First-principles data

- AgY5 (P4/mmm): vdW-DF3-opt1 volume 28.3 Å³/atom
- LiH (R3m): DFT-r2SCAN volume 8.2 Å³/atom; vs expt.: LiH (Fm-3m): volume = 8.45 Å³/atom (diffraction)
- In4NSbPAs (Cm): DFT-HSE06 volume 25.2 Å³/atom
- SnO2 (C2/m): DFT-HSE06 volume 14.0 Å³/atom; vs expt.: SnO2 (P42/mnm): volume = 11.91 Å³/atom (diffraction)
- α-NaN3: DFT-r2SCAN volume 14.0 Å³/atom
- YScO2 (R-3m): DFT-PBEsol volume 16.3 Å³/atom
- AgPtZrMg (F-43m): PET-OMAD-S (machine-learned potential) volume 17.5 Å³/atom
- B2 CdLa: DFT-r2SCAN volume 30.5 Å³/atom; vs expt.: volume = 29.66 Å³/atom (diffraction)
- Mg6SO3Se2 (P1): PET-MAD-S 1.6 (machine-learned potential) volume 17.3 Å³/atom
- CuCs4Br3 (Cmmm): BLYP+SOC volume 54.8 Å³/atom
- InCuFeTi (F-43m): OFR2 (remark: not the ground state) volume 14.5 Å³/atom
- TiSiC2 (P3m1), external pressure of 3 GPa: DFT-HSE06 volume 11.3 Å³/atom
- Bi2Te2O7 (C2/m): PET-MAD-S 1.6+D3(BJ) (machine-learned potential) volume 16.1 Å³/atom
- SrPbMo2O8 (I-4): DFT-r2SCAN volume 14.8 Å³/atom
- Al2Fe3Hf (Cmmm): DFT-PBEsol volume 12.7 Å³/atom
- Au2AgZn (P4/mmm), at 12 GPa: DFT-r2SCAN volume 15.3 Å³/atom
- As4Se3 (R-3m), external pressure of 6 GPa: rVV10 volume 21.6 Å³/atom
- GaInSb2 (Cm): DFT-r2SCAN volume 31.9 Å³/atom
- AlCo2Si2 (P-3m1), +3% (0001) biaxial strain: DFT-HSE06 volume 12.4 Å³/atom
- ZrS2Br2 (C2/m): vdW-DF-C09 volume 25.1 Å³/atom
- L1₁-ordered CuPt, +4.5% (11-20) biaxial strain: DFT-PBEsol volume 14.2 Å³/atom
- NaLiAu2F8 (C2/m), +2.4% biaxial strain in the (001) plane: SevenNet-0 (machine-learned potential) volume 15.5 Å³/atom
- Zn2CdTe3 (Cm): SevenNet-0 (machine-learned potential) volume 31.6 Å³/atom
- BiIn2LaTe3S (Pm): PET-OMat-S (machine-learned potential) volume 35.3 Å³/atom